Within GGA-PBEsol, LaSeF (lanthanum fluoride selenide) [P6₃/mmc, hexagonal] (biaxially strained by +2% in the (0001) plane) is found to have a static permittivity of 20.7.
Y₂Co₆Al₃B [P-6m2, hexagonal] (uniaxial ε_[0001] = -3%, ε⊥ = 0) was studied in HSE06 (remark: doubtful), where its net moment equals 0.68 μB/atom.
TiCoPtAl [P4₂22, tetragonal] was studied in EAM (force field) (remark: without LO-TO splitting), where its top optical phonon equals 328 cm-1.
ilmenite cadmium metastannate [R-3, rhombohedral] (+1% [11-20] uniaxial strain) was studied in LDA, where its volume equals 12.8 Å³/atom.
Within MS2, Li7Pt2 [P-31m] (remark: doubtful: it includes the strain energy of another functional's geometry) is found to have an energy of formation of -0.21 eV/atom.
C₈H₇BrO₂ [P-1, triclinic] (biaxially strained by -2% in the (001) plane) was studied in r2SCAN+D3(BJ), where its lattice constant a equals 6.935 Å, its lattice constant b equals 7.498 Å, its lattice constant c equals 7.891 Å, its density equals 1.946 g/cm³, its mean distance to the nearest neighbour equals 1.186 Å and its shortest distance from C to its first shell of neighbours equals 1.080 Å. When C8H7BrO2 (P-1) is measured, a = 7.11, b = 7.747, c = 7.835 Å (single crystal, 173 K, single-crystal X-ray diffraction, on the paper's own axes).
Within HSE06+D3(BJ), ZrMo2O8 [C2/m] (+1.6% uniaxial strain along [001], other dimensions held) is found to have a calculated band gap of 4.32 eV.
Within GGA-PBEsol, CuFeSb [P4/nmm, tetragonal] is found to have an energy of formation of 0.01 eV/atom.